When molybdenum monocarbide (space group F-43m) is calculated with PBE, the cell volume per atom is 13.0 A^3/atom. We ran MACE-MPA-0 (machine-learned potential) on L10 TiGa and found that its cell volume per atom is 15.7 A^3/atom. We ran PET-MAD-S 1.6 (machine-learned potential) on tellurium (space group Pmc21) (remark: doubtful) and found that its cell volume per atom is 32.4 A^3/atom. Experiment gives Te (P3121) a volume of 34.00 Å³/atom (diffraction). We ran r2SCAN+rVV10 on LaYNb2O8 (space group C2) (-1.5% uniaxial strain along [010]) and found that its cell volume per atom is 12.9 A^3/atom. When Ta2O5 (space group Cmcm) is calculated with PBE+D3(BJ), the cell volume per atom is 14.2 A^3/atom. When Ta2O5 (Pmmm) is measured, the volume is 12.73 Å³/atom (diffraction). When LuLaRu6Si4 (space group P6/mmm) is calculated with PET-OMAD-S (machine-learned potential), the cell volume per atom is 15.9 A^3/atom. When Cs2CrCl4 (space group I4/mmm) (+2% biaxial strain in the (001) plane) is calculated with PBEsol, the cell volume per atom is 30.7 A^3/atom. When AuP2Cl (space group Cmcm) (at 1.5 GPa) is calculated with PBE, the cell volume per atom is 20.8 A^3/atom. We ran GFN1-xTB (tight binding) on GaAl4P3As2 (space group Imm2) (+3% biaxial strain in the (001) plane) and found that its cell volume per atom is 22.3 A^3/atom. We ran PBE+U on Ba4RuCrO8 (space group P4/mmm) and found that its cell volume per atom is 15.5 A^3/atom. We ran r2SCAN on Cu2Ti3TeP6O24 (space group R3) (+3% biaxial strain in the (0001) plane) and found that its cell volume per atom is 13.1 A^3/atom. We ran PBE on Zr2Si6C5Ge3 (space group P3m1) and found that its cell volume per atom is 14.8 A^3/atom.